DFT results

Crystal	Space group	Theory	Remark	Heat of formation [eV atom⁻¹]	experimental value
Cr3Si	Pm-3n	HSEsol	-	-0.06	formation enthalpy = -30 kcal/mol (298 K)
K2AgIn3Se6	C2/c	optB86b-vdW	-	-0.74	-
monoclinic GeP	-	rVV10	-	-0.01	formation enthalpy = -21 kJ/mol (298.15 K)
KInSe2	C2/c	vdW-DF2	it relaxed far from the starting structure	-0.95	-
neighborite (NaMgF3)	-	r2SCAN+D3	-	-3.55	formation enthalpy = -1716 kJ/mol (298 K)
K2EuSiSe5	P21/c	r²SCAN	-	-1.28	-
BaGa2Ge2O8	P21/c	B3LYP	-	-2.20	-
Be4B	P4/nmm	BEEF-vdW	-	-0.01	formation enthalpy = -18.8 kcal/mol (298 K)
calcite-type FeBO3	R-3c	r2SCAN+D3	D3 may have made this false	-2.14	-
K3B6O10Cl	R3m	MS2	-	-2.43	-
B2 RuAl	Pm-3m	rev-vdW-DF2	-	-0.63	formation enthalpy = -120 kJ/mol
AlB2-type HoB2	-	revPBE+D3	-	-0.69	-
full-Heusler Pd2TiSn	-	revPBE	-	-0.58	-
CrBr3	R-3	r2SCAN0	-	-1.23	formation enthalpy = -427 kJ/mol (298 K)
matlockite-type BaClF	P4/nmm	revPBE	-	-3.18	-
zinc-blende CdTe	F-43m	PBEsol	-	-0.39	formation enthalpy = -24.33 kcal/mol (ZnS type, 298 K)
α-Sb2O3	-	HSEsol	-	-1.33	formation enthalpy = -166.6 kcal/mol, or -1.445 eV/atom (II, octahedral, 298 K)
orthorhombic As2O5	-	r2SCAN0	-	-1.23	formation enthalpy = -921 kJ/mol (298 K)
Pd2Al	Pnma	revPBE+D3	-	-0.85	-
LiBO2	P21/c	PBE0	-	-2.48	formation enthalpy = -1032.2 kJ/mol (298.15 K)
B20 CoSi	P213	MACE-MPA-0 (a learned potential that was trained on PBE), at its own relaxed structure and not DFT's	-	-0.61	formation enthalpy = -100 kJ/mol (298 K)
α-La2S3	-	r2SCANh	-	-2.58	formation enthalpy = -1287 kJ/mol, or -2.668 eV/atom (orthorhombic)
hexagonal InGaO3	-	r2SCAN+rVV10	-	-2.03	-
kagome-staircase Ni3V2O8	-	PBEsol	-	-1.63	-